Computed values

| Crystal | Space group | Case | experiment | Theory | Remark | Result |
|---|---|---|---|---|---|---|
| Cu3Zn2Al | P4/mmm | - | - | PW91 | doubtful: it includes the strain energy of another functional's geometry | ΔEf -0.13 eV/atom |
| LaCrGe3 | P6_3/mmc | -1.5% biaxial strain in the (11-20) plane | unstrained LaCrGe3 (hexagonal BaNiO3-type, P63/mmc): ordered moment 1.22 μB (for Cr, neutron diffraction) | DFT (PBE) | - | density of states within about 0.2 eV of the Fermi energy 0.355 states/eV per atom; degree of spin polarisation around EF -54.59 %; largest local magnetic moment (spin contribution) 1.396 μ_B; energy difference ΔE with respect to the unstrained lattice 5.832 meV/atom; half-trace of the in-plane stress tensor (compression negative) -3.194 GPa |
| CoIr2Si6 | Immm | - | - | DFT (PBE) | - | mass per unit volume 7.674 g/cm^3; average nearest-neighbor distance 2.364 Å; lattice constant a 3.901 Å; b lattice parameter 5.766 Å; cell length c 11.77 Å; mean bond length between the Ir site and its 8 nearest neighbours 2.480 Å |
| WSnO4 | P4/mmm | -1.2% biaxial strain in the (110) plane | - | DFT (PBE) | - | lattice constant a 3.547 Å; cell length c 5.062 Å; mass per unit volume 9.556 g/cm^3; average nearest-neighbor distance 2.147 Å; smallest first-neighbour distance of oxygen 2.131 Å; longest O bond length in the first coordination shell 2.701 Å |
| ZrNbTa2Si4 | Pmmm | at 3 GPa | - | DFT (PBEsol) | - | lattice constant a 3.592 Å; b lattice parameter 4.623 Å; cell length c 7.533 Å; mass per unit volume 8.739 g/cm^3; average nearest-neighbor distance 2.592 Å; smallest first-neighbour distance of silicon 2.570 Å |
| wurtzite CdSe | P63mc | -2% uniaxial strain along [0001] | - | DFT (PBE) | without LO-TO splitting | top zone-centre optical mode 178 cm⁻¹ |
| EuCo2Al9 | P6/mmm | at 5 GPa | EuCo2Al9 (P6/mmm) at ambient pressure: a = 7.865, c = 3.898 Å (293 K, diffraction) | DFT (PBE) | - | lattice constant a 7.753 Å; cell length c 3.799 Å; mass per unit volume 4.304 g/cm^3; average nearest-neighbor distance 2.473 Å; smallest first-neighbour distance of cobalt 2.238 Å; longest Co bond length in the first coordination shell 2.512 Å |
| Zr3HfO8 | P-43m | - | - | PBE0 | - | calculated band gap 6.59 eV |